triclinic NaSn2F5 (P-1)
functional: r²SCAN+rVV10
ΔE_f: -2.59 eV per atom

hexagonal RbNbS3 (P6_3mc)
functional: r²SCAN+rVV10
mean atomic volume: 25.9 A^3/atom

rhombohedral Cr(SH)S (R3m)
functional: r²SCAN+rVV10
hole effective mass in the heaviest direction: 17.99 mₑ
vertical energy spacing from the valence band edge to the next band below: 0.10 eV
smallest splitting between the lowest and next conduction bands near the conduction band minimum: 0.59 eV
minimum splitting between the top two valence bands near the VBM: 0.00 eV

RbAlS2 (C2/c)
functional: HSE06
ΔE_f: -1.44 eV per atom

hexagonal Pd6Sb2As (P-62m)
functional: r2SCAN
mass per unit volume: 10.37 g/cc
E_hull (compound itself excluded from the hull): 46 meV atom⁻¹
cohesive energy per atom: 4.00 eV per atom
N(E_F): 0.57 per eV per atom

rhombohedral Ti4SnC3 (R-3m)
functional: r2SCAN
net magnetization: 0.00 μ_B/atom

rhombohedral NbSeBr (R3m)
functional: r²SCAN+D4
avg. intralayer electron eff. mass: 0.90 mₑ

trigonal LaAl2Si2 (P-3m1)
functional: phonons alone in PBEsol, at 300 K
electronic mean free path ℓ at T = 300 K: 9.4 nm

K2Sn2O3 (I213)
functional: r²SCAN+rVV10
CBM effective mass: 0.91 mₑ

Ni4AlB4 (Immm)
functional: PBEsol, Reuss's bound at 300 K
PBEsol Reuss bulk modulus K_R at 300 K: 218.5 GPa

V2O5 (Pna21)
functional: r2SCAN
mean atomic volume: 14.6 A^3/atom
expt.: V2O5 (Pmmn): volume 12.65 Å³/atom (diffraction)

tetragonal Ag2HgSnTe4 (I-4)
functional: r²SCAN+rVV10
mean atomic volume: 33.3 A^3/atom